DFT-PBE predicts that Hg₂Zn₂TeSe₃ (Fmm2) has a volume of 28 Å^3/atom. DFT-PBEsol predicts that Ni5AgSn2 (Amm2) has a volume of 13 Å^3/atom. DFT-r2SCAN gives K₂PdC₂ (P3̄m1) (-1.5% (101̄0) biaxial strain) a volume of 23 Å^3/atom. DFT-PBEsol predicts that PbSnCdSe₃ (I4mm) has a volume of 26 Å^3/atom. DFT-PBEsol predicts that IrNiGe (Amm2) has a volume of 13 Å^3/atom. DFT-r2SCAN gives BaAl₂SnO₆ (R32) a volume of 11 Å^3/atom. DFT-PBEsol predicts that L12 AgPt3 (Pm-3m) has a volume of 15 Å^3/atom. As measured, it has a volume of 14.83 Å³/atom (diffraction). MACE-MPA-0+D3(BJ) (machine-learned potential) predicts that ZnGeN₂ (R3m) (+1% [0001] uniaxial strain) has a volume of 12 Å^3/atom. As measured, unstrained ZnGeN2 (Pna21) has a volume of 11.40 Å³/atom (diffraction). DFT-PBEsol predicts that W₂MoO₉ (Cmmm) has a volume of 15 Å^3/atom. DFT-PBEsol predicts that CoCu (R-3m) has a volume of 11 Å^3/atom. MACE-MPA-0 (machine-learned potential) predicts that AlGaN₂ (P3m1) has a volume of 11 Å^3/atom. MACE-MPA-0+D3(BJ) (machine-learned potential) predicts that CdHgI4 (P-4m2) has a volume of 40 Å^3/atom. DFT-PBEsol gives hexagonal LiO a volume of 8 Å^3/atom. Experiment gives it a volume of 8.47 Å³/atom (diffraction). DFT-PBEsol predicts that SnO₂ (P6₂22) (pressurized to 6 GPa) has a volume of 19 Å^3/atom. As measured, SnO2 (P42/mnm) at ambient pressure has a volume of 11.92 Å³/atom (diffraction). WC predicts that MoSi2-type HfPd₂ has a volume of 17 Å^3/atom. DFT-PBEsol gives HfTi₃Si₄ (Pm) (-1% (001) biaxial strain) a volume of 15 Å^3/atom. MACE-MPA-0 (machine-learned potential) gives WC-type CrC (P-6m2) (-2% biaxial strain in the (0001) plane) a volume of 8 Å^3/atom. PET-MAD-S 1.6 (machine-learned potential) gives Si₅Ge₃Sn₂ (R3m) (-2.4% [0001] uniaxial strain) a volume of 23 Å^3/atom. PBE+D3(BJ) predicts that InS (C2/m) (pressurized to 1.5 GPa) has a volume of 22 Å^3/atom. Measurements on InS (Pnnm) at ambient pressure find a volume of 23.29 Å³/atom (diffraction). Tersoff (force field) gives GeSi₁₃ (R3m) (-3% [11̄00] uniaxial strain) a volume of 20 Å^3/atom. PBE+D3(BJ) gives Al₄Se₃S (P3m1) a volume of 24 Å^3/atom. PET-OMat-S (machine-learned potential) predicts that SnGe₅Si₂ (P3m1) has a volume of 24 Å^3/atom. PBE+D3(BJ) gives TaMoS4 (P-6m2) (+1% biaxial strain in the (0001) plane) a volume of 18 Å^3/atom. RPBE gives LiLaTi₂O₆ (I4̄2m) (pressurized to 3 GPa) a volume of 12 Å^3/atom.